Task: estimate the DFT (PBEsol) result for MnFe2Pt4Ni5 in Pmmm (+1% uniaxial strain along [100]).
Answer: unit cell dimension a 3.677 Å, unit-cell parameter b 3.691 Å, length of lattice vector c 11.03 Å, calculated density 13.77 g/cm3, mean nearest-neighbour distance 2.558 Å and shortest center-to-vertex distance in the Mn coordination polyhedron 2.588 Å

Task: estimate the DFT (PBEsol) result for Ge1 S1 in R3m ((0001) in-plane biaxial strain of -1.5%).
Answer: computed E_gap 0.19 eV
Experiment gives unstrained Ge1 S1 (Pnma) a band gap of 1.8 eV (300 K).

Task: estimate the DFT (PBE) result for Ta3NbC2N2 in P3m1 (-1% uniaxial strain along [0001]).
Answer: density of states N(E) averaged over approximately EF ± 0.2 eV 0.597 states/eV per atom, energy difference ΔE with respect to the unstrained lattice 0.922 meV/atom and applied uniaxial stress (σ > 0 for tension) -2.171 GPa

Task: estimate the DFT (PBEsol) result for Mo3C in Cmcm (at 6 GPa).
Answer: density of states N(E) averaged over approximately EF ± 0.2 eV 0.649 states/eV per atom

Task: estimate the DFT (PBEsol) result for C1 N1 Ta1 W1 in Pmm2 ((001) in-plane biaxial strain of -1%).
Answer: density of states N(E) averaged over approximately EF ± 0.2 eV 0.093 states/eV per atom, energy difference ΔE with respect to the unstrained lattice 6.015 meV/atom and mean biaxial stress (tension positive) -9.023 GPa

Q: What does DFT (PBE) give for rhombohedral BiFeO3 in R3c (+3.6% biaxial strain in (0001), no Poisson relaxation)?
A: The magnetic moment is 0.00 μ_B/atom.
When BiFeO3 (perovskite) is measured, the saturation moment per atom is 0.01 μB (in a saturating field, 5 K, weak ferromagnetism of canted antiferromagnet, epitaxial film, SQUID magnetometry).

Task: estimate the vdW-DF-cx result for a 2D sheet of Mo4 S1 Se1 Te6.
Answer: density of states N(E) averaged over approximately EF ± 0.2 eV 0.318 states/eV per atom

Task: estimate the SCAN result for B2 MnPd in Pm-3m.
Answer: magnetic moment 0.00 μ_B/atom

Q: What does vdW-DF-C09 give for Br1 Cs1 F6 in R-3?
A: The volume per atom is 16.8 Å³/atom.
In the lab, it shows a volume of 17.48 Å³/atom (diffraction).

Task: estimate the PBE+D3(BJ) result for Nb1 S2 Se2 W1 in P-6m2.
Answer: unit cell dimension a 3.273 Å, length of lattice vector c 12.39 Å, calculated density 7.207 g/cm3, mean nearest-neighbour distance 2.500 Å, shortest center-to-vertex distance in the Nb coordination polyhedron 2.566 Å and maximum distance from Nb to its first-shell neighbors 2.566 Å

Task: estimate the MACE-MPA-0 (machine-learned potential) result for Hf1 S4 Sn1 in Imma ((010) in-plane biaxial strain of -2.25%).
Answer: energy difference ΔE with respect to the unstrained lattice 7.101 meV/atom and mean biaxial stress (tension positive) -2.162 GPa

Task: estimate the DFT (PBEsol) result for Al1 B2 Ga1 N4 in P3m1 ((0001) in-plane biaxial strain of -0.75%).
Answer: computed E_gap 2.68 eV

Task: estimate the DFT (PBEsol) result for Ba1 O6 Pb1 Ti2 in P4/mmm.
Answer: volume per atom 12.3 Å³/atom

Task: estimate the PBE+D3(BJ) result for Hf3V2Se10 in P-3m1 (-3% biaxial strain in the (0001) plane).
Answer: unit cell dimension a 3.487 Å, length of lattice vector c 30.09 Å, calculated density 7.478 g/cm3, mean nearest-neighbour distance 2.580 Å, shortest center-to-vertex distance in the V coordination polyhedron 2.509 Å and maximum distance from V to its first-shell neighbors 2.509 Å

Task: estimate the hybrid DFT (HSE06) result for Mg1 S1 Se1 Sn1 in R3m (using the MgPbSSe cell parameters).
Answer: computed smallest valence-to-conduction band gap at the same k-point 1.212 eV

Task: estimate the DFT (PBEsol) result for Mn3Fe3Ni4 in P4/mmm (+1.2% uniaxial strain along [110]) (remark: doubtful).
Answer: unit cell dimension a 2.446 Å, length of lattice vector c 17.66 Å, calculated density 8.909 g/cm3, mean nearest-neighbour distance 2.439 Å, shortest center-to-vertex distance in the Fe coordination polyhedron 2.421 Å and maximum distance from Fe to its first-shell neighbors 2.503 Å

Task: estimate the HSE06@PBE result for paraelectric LiTaO3.
Answer: computed smallest valence-to-conduction band gap at the same k-point 5.215 eV
In experiments on LiTaO3 (R3c), the smallest direct gap is 4.9 eV (298 K).

Q: What does DFT (PBEsol) give for Cu1 O4 Se1 in Cmcm (+0.75% uniaxial strain parallel to [100])?
A: The unit cell dimension a is 5.537 Å, the unit-cell parameter b is 8.013 Å, the length of lattice vector c is 6.465 Å, the calculated density is 4.782 g/cm3, the mean nearest-neighbour distance is 1.721 Å and the shortest center-to-vertex distance in the O coordination polyhedron is 1.662 Å.

Q: What does DFT (r2SCAN) give for Ru4Ge3Si in R3 (-0.75% biaxial strain in the (0001) plane)?
A: The energy difference ΔE with respect to the unstrained lattice is 2.186 meV/atom and the mean biaxial stress (tension positive) is -3.185 GPa.

Task: estimate the DFT (PBE) result for half-Heusler MnPdSb (collinear AFM, moments changing sign from one (001) plane to the next).
Answer: magnetic moment 0.00 μ_B/atom
Measurements on MnPdSb (C1b, F-43m) find a saturation moment per atom of 1.32 μB.

Q: What does revTPSS give for As2 Be1 Pb1 in R3m?
A: The density of states N(E) averaged over approximately EF ± 0.2 eV is 0.117 states/eV per atom.

Task: estimate the HSE06@PBE result for B4 N3 P1 in Cm (+1.5% biaxial strain in (001), no Poisson relaxation).
Answer: computed smallest valence-to-conduction band gap at the same k-point 3.067 eV

Q: What does PET-OMat-S (machine-learned potential) give for Zr2AlC MAX phase in P63/mmc?
A: The volume per atom is 17.4 Å³/atom.

Task: estimate the DFT (LDA) result for Fe1 Ga3 in P42/mnm ((001) in-plane biaxial strain of +1.2%).
Answer: conduction-band effective mass 1.00 m0

Task: estimate the PBE0 result for Al1 In1 N2 in P3m1 (+0.5% uniaxial strain parallel to [0001]).
Answer: computed smallest valence-to-conduction band gap at the same k-point 2.725 eV
As measured, Al0.5In0.5N (alloy, wurtzite, P63mc) has an optical gap of 2.56 eV (film, sputtered on sapphire, degenerate n-type 10^20-10^21 cm-3, Burstein-Moss shifted).

Q: What does TPSS give for Ca1 Os1 S3 in Pm-3m (remark: doubtful: it includes the strain energy of another functional's geometry)?
A: The formation energy from the elements is -0.35 eV atom⁻¹.

Task: estimate the HSE06@PBE result for Pb2InSbO6 in P4/mmm.
Answer: computed E_gap 1.95 eV

Task: estimate the DFT (LDA) result for C3 Ge1 O8 in C2 (+3% uniaxial strain parallel to [100]).
Answer: computed E_gap 4.26 eV

Task: estimate the MACE-MPA-0+D3(BJ) (machine-learned potential) result for Al3 Ga5 Se8 in P3m1.
Answer: volume per atom 24.7 Å³/atom

Task: estimate the DFT (PBEsol) result for Ta2NbWC4 in P-6m2.
Answer: density of states N(E) averaged over approximately EF ± 0.2 eV 0.642 states/eV per atom

Task: estimate the DFT (PBE) result for As2 B1 In3 P2 in R3m.
Answer: calculated density 4.879 g/cm3, mean nearest-neighbour distance 2.385 Å, unit cell dimension a 4.070 Å, length of lattice vector c 40.35 Å and mean bond length between the B site and its 4 nearest neighbours 2.312 Å

Task: estimate the PET-OMat-S (machine-learned potential) result for Hf1 N4 Nb2 V1 in P2/m.
Answer: formation energy from the elements -1.17 eV atom⁻¹